Computed values

Mn$_2$SnMoO$_7$ in Cm, #8, -1% biaxial strain parallel to (001) by DFT-LDA -> maximum spin magnetic moment on a single atom 4.181 Bohr magnetons, strain energy E$_s$ 1.704 meV/atom, average in-plane stress (tensile positive) -1.712 GPa
Co$_2$Ag$_2$AlAs in P3m1, #156 by optB86b-vdW (remark: doubtful) -> maximum spin magnetic moment on a single atom 0.000 Bohr magnetons
Ba$_3$VO$_5$ in I4/mcm, #140 by GGA-PBE -> maximum spin magnetic moment on a single atom 0.653 Bohr magnetons
HfVO4 in Pc, -3% biaxial strain in the (001) plane by r²SCAN -> maximum spin magnetic moment on a single atom 0.998 Bohr magnetons, average in-plane stress (tensile positive) -12.45 GPa
RuFe$_4$B$_2$P in I4/mcm, #140 by GGA-PBE -> maximum spin magnetic moment on a single atom 1.810 Bohr magnetons
Ca$_2$Cr$_2$O$_5$ in Pbam, #55, -1% biaxial strain parallel to (001) by HSE (remark: not the ground state) -> maximum spin magnetic moment on a single atom 2.830 Bohr magnetons
BaNiF$_4$ in Cmc2$_1$, #36 by vdW-DF -> maximum spin magnetic moment on a single atom 1.706 Bohr magnetons [measured: ordered moment = 2 μB (for Ni, approximate, moments along b)]
K$_3$MoF$_6$ in Fm$\bar{3}$m, #225 by GGA-PBE -> maximum spin magnetic moment on a single atom 1.682 Bohr magnetons
Re$_{11}$MnSi$_4$ in Amm2, #38 by GGA-PBE -> maximum spin magnetic moment on a single atom 2.260 Bohr magnetons
VFeP2S6 in C2, at 3 GPa by r²SCAN -> maximum spin magnetic moment on a single atom 3.224 Bohr magnetons
Li$_2$VSe$_2$ in P$\bar{4}$m2, #115, ferromagnetic (001) sheets with alternating magnetization by HSE -> maximum spin magnetic moment on a single atom 2.609 Bohr magnetons
rhombohedral MgCoTi2O6 in R3, #146 by PBE+U (remark: doubtful: the run may have ended in a false, metastable or unconverged electronic or spin state) -> maximum spin magnetic moment on a single atom 2.637 Bohr magnetons
CrN in I4/mmm, #139, +2.4% biaxial strain parallel to (001) by GGA-PBEsol -> maximum spin magnetic moment on a single atom 2.175 Bohr magnetons [measured: unstrained CrN (phase not stated): ordered moment = 2.4 μB (for Cr, 77 K)]
CaNi2B2O7 in R-3c by r²SCAN -> maximum spin magnetic moment on a single atom 1.850 Bohr magnetons
KCoV2O7 in P2/c by r²SCAN -> maximum spin magnetic moment on a single atom 0.000 Bohr magnetons
La$_2$ScFeO$_6$ in P4/mmm, #123 by TPSS (remark: doubtful) -> maximum spin magnetic moment on a single atom 2.093 Bohr magnetons
monoclinic FeNbO4 in P2/c by GGA-PBEsol (remark: not the ground state) -> maximum spin magnetic moment on a single atom 3.696 Bohr magnetons
LaTiO$_3$ in P3m1, #156, at the lattice parameters of LaScO$_3$ by HSEsol -> maximum spin magnetic moment on a single atom 0.685 Bohr magnetons [measured: unstrained LaTiO3 (orthorhombic, Pnma): ordered moment = 0.46 μB (for Ti)]
CsMnI$_3$ in P6$_3$/mmc, #194, +2% biaxial strain parallel to (0001) by GGA-PBE -> maximum spin magnetic moment on a single atom 4.228 Bohr magnetons, strain energy E$_s$ 1.873 meV/atom, average in-plane stress (tensile positive) 0.388 GPa [measured: unstrained CsMnI3 (P63/mmc): ordered moment = 3.7 μB (powder, for Mn, neutron diffraction)]
Ba$_3$WV$_2$O$_9$ in P6$_3$/mmc, #194 by r²SCAN -> maximum spin magnetic moment on a single atom 1.710 Bohr magnetons
NaMnAs in P4/nmm, +2.4% biaxial strain in the (110) plane by TASK -> maximum spin magnetic moment on a single atom 4.046 Bohr magnetons [measured: unstrained NaMnAs (P4/nmm): ordered moment = 4.01 μB (powder, for Mn, 14 K, neutron diffraction)]
Sr$_3$GaVO$_7$ in I4mm, #107 by PBE+U -> maximum spin magnetic moment on a single atom 0.000 Bohr magnetons
BaSrMnSnO$_6$ in P3m1, #156 by r²SCAN -> maximum spin magnetic moment on a single atom 2.856 Bohr magnetons
Sr$_4$Fe$_6$SbO$_{12}$ in Fmm2, #42 by r²SCAN -> maximum spin magnetic moment on a single atom 3.960 Bohr magnetons